InAsS3 (C2/m) by rVV10 (remark: doubtful) -> harmonic mean of the directional hole effective masses 0.833 m0
Ba2BiNbO6 (C2/m), under uniaxial strain of +1.6% in the [001] direction by HSE06 -> computed E_g^dir 3.047 eV; vs experiment: Ba2BiNbO6 (double perovskite, R-3): smallest direct gap = 3.24 eV (film, UV-vis transmission and reflection)
In5GaN2P2As2 (P1) by r²SCAN -> computed band gap 0.00 eV
Ca2Mg3Zn (R-3m) by r²SCAN -> formation energy from the elements -0.15 eV/atom
Y2ZnGe3 (P-6m2) by HSEsol+SOC -> mean density of states in a window of roughly ±0.2 eV centred on E_F 0.231 states/eV per atom
W4Se5Te3 (P3m1), +2% uniaxial strain along [1-100] by rVV10 -> E_strained − E_unstrained 4.045 meV/atom, uniaxial stress (tension positive) 2.748 GPa
LuYTa2O8 (P2) by MACE-MPA-0+D3(BJ) (machine-learned potential) -> formation energy from the elements -3.50 eV/atom
WPt2S2Se4 (P3m1) by LDA (remark: doubtful: it relaxed to a cell whose proportions differ from the given one's by over 8%) -> cell volume per atom 18.9 Å³/atom
Sc2RuIr (P4/mmm) by PET-OMAD-S (machine-learned potential) -> K_0 154 GPa
LaRuAsO (P4/nmm) by PBEsol -> mean density of states in a window of roughly ±0.2 eV centred on E_F 0.269 states/eV per atom
PbCd3SSe3 (Pmm2) by r²SCAN -> lattice parameter a 4.342 Å, lattice constant b 9.094 Å, length of lattice vector c 6.136 Å, crystal density 5.574 g/cc, nearest-neighbor distance averaged over all atoms 2.653 Å
Zr2CO (R-3m), under uniaxial strain of +0.5% in the [0001] direction by SevenNet-0 (machine-learned potential) -> cell volume per atom 12.8 Å³/atom
SrCa2Se3 (P-3m1) by HSE06 -> computed E_g^dir 3.915 eV, harmonic mean of the directional hole effective masses 0.416 m0
distrontium copper trioxide (Sr2CuO3) (Immm), ε_biax = -2% in the (010) plane by r²SCAN -> computed band gap 0.00 eV; vs experiment: unstrained Sr2CuO3 (Immm): optical gap = 1.5 eV (roughly, the absorption edge, at an unstated temperature)
YMnPb (P63/mmc), lattice parameters set to ScMnPb values by r²SCAN -> computed band gap 0.00 eV
CdMoN2 (P63mc) by PBEsol -> formation energy from the elements -0.21 eV/atom